{"compound": "TiW2Sn", "space_group": "Ama2, no. 40", "method": "SevenNet-0 (machine-learned potential)", "remark": "without LO-TO splitting", "maximum zone-center phonon frequency (no LO-TO splitting) [cm-1]": 253}
{"compound": "Sr2AuO2Cl", "space_group": "R-3m, no. 166", "method": "r2SCAN", "remark": "doubtful", "harmonic average of the effective mass of holes over crystal directions [m₀]": 6.252}
{"compound": "magnesium silver antimonide", "space_group": "F-43m, no. 216", "method": "LDA", "density of states within about 0.4 eV of the Fermi energy [states/eV per atom]": 0.154}
{"compound": "calcium dibromide", "space_group": "Fm-3m, no. 225", "method": "LAK", "average volume per atom [Å^3/atom]": 31, "observed": "CaBr2 (Pnnm): volume = 32.74 Å³/atom (diffraction)"}
{"compound": "lutetium nickel borocarbide", "space_group": "I4/mmm, no. 139", "system": "+1% uniaxial strain along [001]", "method": "r2SCAN", "average volume per atom [Å^3/atom]": 10}
{"compound": "strontium tin oxide", "space_group": "Imma, no. 74", "system": "+2.25% shear strain between [010] and [100]", "method": "r2SCAN", "average nearest-neighbour interatomic distance [angstrom]": 2.144, "shortest Sr–X distance (X in the first shell) [angstrom]": 2.505, "maximum first-shell bond length around strontium [angstrom]": 2.697}
{"compound": "RbAgTl2BrCl3", "space_group": "Pm, no. 6", "method": "PBEsol", "average volume per atom [Å^3/atom]": 32}
{"compound": "Rb2WO2F4", "space_group": "C2/m, no. 12", "method": "r²SCAN0+SOC", "average volume per atom [Å^3/atom]": 17}
{"compound": "lanthanum yttriate", "space_group": "R-3, no. 148", "method": "r2SCAN", "min. optical phonon freq. at Γ (imag. as negative) [cm-1]": 122.4, "average lattice thermal conductivity at room temperature [W/m-K]": 5.969, "lattice thermal conductivity perpendicular to the c axis at room temperature [W/m-K]": 6.287, "lattice thermal conductivity in the c direction at room temperature [W/m-K]": 5.334, "direction-averaged lattice contribution to the thermal conductivity at room temperature with every element isotopically pure [W/m-K]": 5.970}
{"compound": "PtAg3", "space_group": "Pm-3m", "system": "+3% uniaxial strain along [111], other dimensions held", "method": "PET-OMAD-S (machine-learned potential)", "remark": "without LO-TO splitting", "maximum zone-center phonon frequency (no LO-TO splitting) [cm-1]": 176}
{"compound": "V3In", "space_group": "Pm-3n, no. 223", "method": "MACE-MPA-0 (machine-learned potential)", "min. optical phonon freq. at Γ (imag. as negative) [cm-1]": 48.67}
{"compound": "AgHSe", "space_group": "Aem2, no. 39", "system": "+3% biaxial strain in the (100) plane, other dimensions held", "method": "rVV10", "remark": "without LO-TO splitting", "maximum zone-center phonon frequency (no LO-TO splitting) [cm-1]": 2223}
{"compound": "Ca2CdIn", "space_group": "P4/mmm, no. 123", "method": "PBEsol", "average volume per atom [Å^3/atom]": 27}
{"compound": "MgLaNi2P2", "space_group": "P-3m1, no. 164", "method": "PBEsol", "min. optical phonon freq. at Γ (imag. as negative) [cm-1]": 117.5}
{"compound": "ZnTaF6", "space_group": "P312", "method": "MACE-MPA-0 (machine-learned potential)", "average volume per atom [Å^3/atom]": 15}
{"compound": "TiMoAl", "space_group": "P63/mmc", "method": "HISS", "theoretical Eg [eV]": 0.0}